Calculated properties

According to r²SCAN, the point defect Na_Ag in monoclinic Al2Ag2S3Se (C2) (1 in every 8 substituted) has an a-axis length of 11.87 angstrom, a unit cell dimension b of 5.793 angstrom, a c-axis lattice parameter of 5.897 angstrom, an average distance from the dopant site to its 4 nearest neighbors of 2.674 angstrom and a change in average atomic volume of 0.818 %.
At the r²SCAN level, the point defect Cu_Pd in tetragonal AlNiPd4P (P4/mmm) (1 in every 16 substituted) shows an a-axis length of 3.874 angstrom, a c-axis lattice parameter of 6.505 angstrom, an average distance from the dopant site to its 11 nearest neighbors of 2.623 angstrom and a change in average atomic volume of -0.620 %.
According to r²SCAN, orthorhombic Sc4Sb3Se (Cmmm) has an a-axis length of 8.198 angstrom, a unit cell dimension b of 11.56 angstrom and a c-axis lattice parameter of 4.086 angstrom.
According to r²SCAN, the point defect Ni_Zn in rhombohedral Ga3Zn3Hf (R-3m) (16.7% Ni-doped) has an a-axis length of 5.484 angstrom, a c-axis lattice parameter of 14.09 angstrom, an average distance from the dopant site to its 10 nearest neighbors of 2.686 angstrom and a change in average atomic volume of -1.626 %.
According to HSE06, monoclinic Bi2Ag2RbCs3 (Pm) has an a-axis length of 7.122 angstrom, a unit cell dimension b of 6.945 angstrom, a c-axis lattice parameter of 7.460 angstrom and an interaxial angle β in the conventional cell of 106.9 °.
At the r²SCAN level, monoclinic BaP3 (P21/c) shows an a-axis length of 6.543 angstrom, a unit cell dimension b of 7.825 angstrom and a c-axis lattice parameter of 8.226 angstrom. In experiments on BaP3 (P21/c), a = 6.486, b = 7.71, c = 8.172 Å (on the paper's own axes).
According to r2SCAN+D3(BJ), the point defect As_S in 2H-SnS2 (1 in every 18 substituted) has an a-axis length of 3.694 angstrom, a c-axis lattice parameter of 5.752 angstrom, an average distance from the dopant site to its 3 nearest neighbors of 2.668 angstrom and a change in average atomic volume of -1.247 %.
According to PBEsol, a (001) thin film of ZnSr (around 12 Å in thickness) has an a-axis length of 4.520 angstrom, a unit cell dimension b of 8.612 angstrom, a mean nearest-neighbour distance of 2.873 angstrom and a thickness between the outermost atoms of 10.77 angstrom.